First-principles data

HgAg2GeSe4 (space group Pmn21) by PET-OMat-S (machine-learned potential) → average volume per atom 28 Å3/atom
B2 TiCu by GGA-PBEsol → average volume per atom 14 Å3/atom [experimental value: TiCu (P4/mmm): volume = 14.08 Å³/atom (diffraction)]
InGaFe (space group Pmmm) by r²SCAN (remark: doubtful) → average volume per atom 18 Å3/atom
Al3Hf4 (space group P6/mmm), (0001)-plane biaxial strain: +4.5% by PET-OMat-S (machine-learned potential) → average volume per atom 20 Å3/atom